Simulation summary

cotunnite (lead(II) chloride) by G0W0 with the Bethe-Salpeter equation (from r2SCAN) → lowest zero-momentum exciton energy E_X (G0W0/BSE) 5.30 eV, calculated excitonic binding energy entering the optical bandgap 0.41 eV
cubic perovskite BaFeO3 by r2SCAN+U → maximum magnetic moment on an individual atom 3.60 Bohr magnetons, magnetization 0.75 T, absolute spin polarisation at the Fermi level 63 %, E(lowest non-FM order) − E(FM) 82 meV per magnetic atom; vs experimental value: saturation moment per atom = 0.7 μB (cubic perovskite, powder, in a saturating field, magnetisation)
thallium copper zirconium telluride Tl2Cu2ZrTe4 (P4_2/nnm), without spin polarization by r²SCAN → atomic volume 30 A^3/atom
CdFeOCl3 (Cmcm) by r2SCAN+U → atomic volume 20 A^3/atom
Cs3Er2Sb3 (Pmmn) by r²SCAN → formation enthalpy -0.8 eV/atom
La3Mn2N5 (Immm) by r²SCAN → maximum magnetic moment on an individual atom 2.89 Bohr magnetons, magnetization 0.00 T, absolute spin polarisation at the Fermi level 0.0 %, E(lowest non-FM order) − E(FM) -182 meV per magnetic atom
cesium vanadium hydride CsVH3 (Ama2) by r2SCAN+rVV10 → spin polarisation of the current along its most favourable direction 0.0 %, maximum altermagnetic spin splitting 0.00 eV, avg. altermagnetic splitting ΔE_avg 0.000 eV, energy by which the lowest altermagnetic ordering is favored over its best non-AM competitor -82.9 meV per magnetic atom
lithium hexafluoroantimonate (LiSbF6) (P312) by GGA-PBE → net magnetic moment μ 0.0 Bohr magnetons per atom
calcium yttrium tin oxide CaY2SnO6 (P-1) by GGA-PBE → atomic volume 15 A^3/atom
silver chloride AgCl3 (R-3c) by GGA-PBE → calculated band-gap energy 0.0 eV
Sr2MnCrO6 (P-1) by r²SCAN → net magnetic moment μ 0.0 Bohr magnetons per atom
yttrium manganese carbide Y2Mn2C3 (C2/m) by r²SCAN → maximum magnetic moment on an individual atom 1.73 Bohr magnetons, magnetization 0.00 T, absolute spin polarisation at the Fermi level 0.0 %, E(lowest non-FM order) − E(FM) -120 meV per magnetic atom